## HT-clinoenstatite MgSiO3, -0.5% axial strain in the [100] direction
HSE06@PBE results
calculated Eg (direct): 6.517 eV
experiment: unstrained MgSiO3 (enstatite, Pbca): band gap = 8.8 eV (300 K, normal-incidence specular reflectance)

## rhombohedral ScGaO3 [R32]
GGA-PBE results
remark: without LO-TO splitting
ω_max(Γ): 627 cm^-1

## rhombohedral Cr2S3 [R-3]
GGA-PBE results
calculated Eg (direct): 0.244 eV
experiment: band gap = 0.98 eV (powder, UV-Vis absorption)

## CuPt-ordered InGaP2 [R3m], under biaxial strain of -2.4% in the (10-10) plane
PET-OMat-S+D3(BJ) (machine-learned potential) results
energy relative to the unstrained structure: 11.42 meV per atom
mean in-plane normal stress in the tension-positive convention: -3.433 GPa

## trigonal WMoN2 [P3m1], under biaxial strain of +2% in the (0001) plane
GGA-PBE results
relative change in the (0001) interplanar spacing: -1.267 %

## tetragonal LaMgSi [I41md], in the LaAlSi lattice
DFT-LDA results
⟨dNN⟩: 2.687 Å
average distance from the Mg site to its 3 nearest neighbors: 2.437 Å

## cubic SrTiO3 [Pm-3m]
GGA-PBEsol results
ΔE (vs. P63/mmc phase): -46.80 meV per atom

## TaTi2C2Si [P3m1], +1.5% shear strain between [1-100] and [11-20]
r²SCAN results
remark: doubtful: the average over energy may be far from the value at the Fermi level itself, and can even change the other way
density of states N(E) averaged over approximately EF ± 0.4 eV: 0.321 states/eV per atom